Calculated properties

crystal  symmetry  system  method  remark  result  observed
(100) ordered TiGe₀.₅Si₁.₅ surface  C2  thickness t = 4.2 Å  PBEsol  -  average distance from each atom to its closest neighbor 2.468 Å; film thickness (nucleus to nucleus) 2.458 Å; minimum distance between any two atoms 2.411 Å  -
CrFe₂Al  Fm-3m  -  PBE  -  net magnetic moment μ 0.24 μB/atom  saturation moment per atom 0.3952 μB (2 K, SQUID)
Heusler NbRu₂Al  -  -  PW91  -  mean density of states in a window of roughly ±0.2 eV centred on EF 0.072 states/eV per atom  -
zabuyelite (Li2CO3)  C2/c  -  r2SCAN  -  calculated energy band gap 5.73 eV  optical gap 7.5 eV (roughly, between 7.1 and 7.6 eV by the onset's assumed shape, at 295 K, by reflection electron energy loss spectroscopy)
MgZnSn₂O₆  R3  neutral zinc on the tin site (Zn_Sn) (site 2 of 2), 40-atom supercell, referenced to the pure elements  MACE-MPA-0 (machine-learned potential)  -  ΔEf 3.20 eV  -
WMoS₃Se  P3m1  rhenium on the molybdenum site (Re_Mo), 1 in every 4 substituted  PBE+D3(BJ)  -  substitution energy E_sub 1.85 eV  -
ZrSn₂S₆  -  nanosheet  PBE0@PBE  -  electron affinity 4.88 eV  -
GaAlO₃  R32  -  r²SCAN+D4  -  volume 9.0 Å³ per atom  -
Nb₂CS₂  -  indium on the niobium site (In_Nb) in a sheet, 1 in every 14 substituted  LDA  -  work function 5.93 eV  -
In₃AlGa₂N₆  P31m  -  HSEsol  -  calculated energy band gap 1.64 eV  -
CuAu-ordered GaP₀.₅As₀.₅  P-4m2  neutral gallium on the arsenic site (Ga_As), 32-atom supercell, referenced to the pure elements  PBE  doubtful: it includes the strain energy of another functional's geometry  ΔEf 2.28 eV  -
KLiTi₄O₈  F-43m  neutral oxygen vacancy (V_O) (3-fold site), 28-atom supercell, referenced to the pure elements  vdW-DF-C09  doubtful: it includes the strain energy of another functional's geometry  ΔEf 5.04 eV  -
HfTiO4  C2/m  (001) surface, 6.5 Å film  r2SCAN  -  electron affinity 3.23 eV  -
gold  -  film with its surfaces parallel to the (111) planes, t ≈ 12 Å, outermost Au atoms replaced with Ni  PBEsol  -  work function 4.90 eV  -
(11-20) ordered Ga₀.₂₅Al₀.₇₅Sb surface  R3m  thickness t = 11.0 Å  PBE  -  average distance from each atom to its closest neighbor 2.681 Å; film thickness (nucleus to nucleus) 9.347 Å; minimum distance between any two atoms 2.659 Å  -
ordered LiCl₀.₇₅Br₀.₂₅  Cmmm  tellurium on the bromine site (Te_Br), 1 in every 4 substituted  LDA  -  substitution energy E_sub 4.17 eV  -
(010) FeCoB surface  Pbcm  thickness t = 7.5 Å  PBE  -  calculated energy band gap 0.00 eV  -
ZrWS₄  P-6m2  indium on the zirconium site (In_Zr), 1 in every 4 substituted  r²SCAN+rVV10  -  mean density of states in a window of roughly ±0.4 eV centred on EF 0.153 states/eV per atom  -
(001) CoPt surface  P2/m  thickness t = 6.5 Å  r2SCAN  doubtful: it includes the strain energy of another functional's geometry  surface energy γ 1.78 J m-2  -
wurtzite CuI  P63mc  (10-10) surface, 10.9 Å film  PBEsol  -  surface energy γ 0.16 J m-2  -
molybdenum trisulphide  Imma  -  PBEsol  -  cell parameter a 6.775 Å; lattice parameter b 8.038 Å; cell length c 5.456 Å  -
(100) gallium antimonide surface  I-4m2  thickness t = 16.3 Å  r²SCAN+D3(BJ)  doubtful  mean density of states in a window of roughly ±0.2 eV centred on EF 0.395 states/eV per atom  -
(110) Ag₂Cu₂Al surface  I4mm  thickness t = 6.3 Å  PBEsol  -  work function 4.63 eV  -
CaMgNi₄  F-43m  indium on the magnesium site (In_Mg), 1 in every 4 substituted  LAK  -  mean density of states in a window of roughly ±0.4 eV centred on EF 0.853 states/eV per atom  -
ordered Sn₀.₃₇₅Si₀.₅Ge₀.₁₂₅  R3  -  optB86b-vdW  -  mean density of states in a window of roughly ±0.4 eV centred on EF 0.261 states/eV per atom  -
Sn₂Si₅Ge₇  Imm2  neutral tin on the silicon site (Sn_Si) (site 1 of 3), 28-atom supercell, referenced to the pure elements  PET-MAD-S 1.6 (machine-learned potential)  -  ΔEf 0.19 eV  -
(110) Heusler TiFe₂Sn surface  -  thickness t = 4.2 Å  PBE  doubtful  work function 4.05 eV  -
(11-20) β-molybdenum disilicide surface  P6₂22  thickness t = 6.1 Å  PBE  doubtful: it includes the strain energy of another functional's geometry  surface energy γ 2.10 J m-2  -
Li₂MnFeV₂O₈  C2/m  -  PBEsol  -  highest spin magnetic moment among all atomic sites 3.788 μ_B  -
(001) diamond cubic silicon surface  -  20.4 Å film with H-terminated surfaces  PBEsol  -  slab thickness between the outermost non-H nuclei 18.95 Å; closest contact distance among atoms other than hydrogen 2.338 Å  -
WRuIr₂O₈  Cmmm  neutral carbon interstitial (Cᵢ), 24-atom supercell  PBE  -  largest displacement of a host atom 0.870 Å  -
Na₂Ga₂Se₃  C2/m  sulfur on the selenium site (S_Se) (site 1 of 2), 1 in every 12 substituted  PBE  -  calculated largest gap near EF 1.231 eV; calculated energy gap between occupied and unoccupied states 1.231 eV  -